Simulation summary

Crystal; Space group; Case; Method; Volume per atom [Å^3/atom]; experiment
TiPt3Si3Ge; Pm, No. 6; -2% uniaxial strain along [010]; DFT-PBEsol; 15; -
Ag3P; P63/mmc; -; DFT-PBE; 18; -
Pb3Cl5Br; Cmc21, No. 36; at 4.5 GPa; MACE-MPA-0 (machine-learned potential); 27; -
ilmenite-type MgSnO3; R-3; -; rigid-ion Morse (force field); 11; -
PbHfO3; P4mm, No. 99; -; DFT-PBE; 15; PbHfO3 (Pbam): volume = 14.12 Å³/atom (diffraction)
LiAgCl2; P4/mmm, No. 123; -; vdW-DF; 22; -
perovskite EuTiO3; Pm-3m, No. 221; -; CHGNet 0.3.0 (machine-learned potential); 12; volume = 11.91 Å³/atom (diffraction)
NiCu2Zn; P4/mmm; at 4 GPa; DFT-PBE; 12; NiCu2Zn (P4/mmm) at ambient pressure: volume = 12.01 Å³/atom (diffraction)
HfWO5; Pmn21; -; DFT (LDA); 14; -
orthorhombic perovskite MgTiO3; -; -; DFT-PBE; 10; MgTiO3 (R-3): volume = 10.25 Å³/atom (diffraction)
Ba2LaTaO6; R-3, No. 148; -1.5% uniaxial strain along [0001]; DFT-PBE; 16; -
ordered Ge0.5Si0.5O2; Pc, No. 7; +1.5% biaxial strain in the (001) plane; CHGNet 0.3.0 (machine-learned potential); 16; -
CoNi3Si2; P21/m; +2.4% biaxial strain in the (001) plane; PET-OMat-S (machine-learned potential); 11; -
ordered Zn0.25Cd0.75O; P-43m, No. 215; -; PET-OMat-S (machine-learned potential); 16; -
Au3In4Sn2; P-3m1; +1.5% uniaxial strain along [0001]; DFT-r2SCAN; 24; -
ordered In0.5Al0.5N; P-4m2, No. 115; -; DFT-r2SCAN; 13; -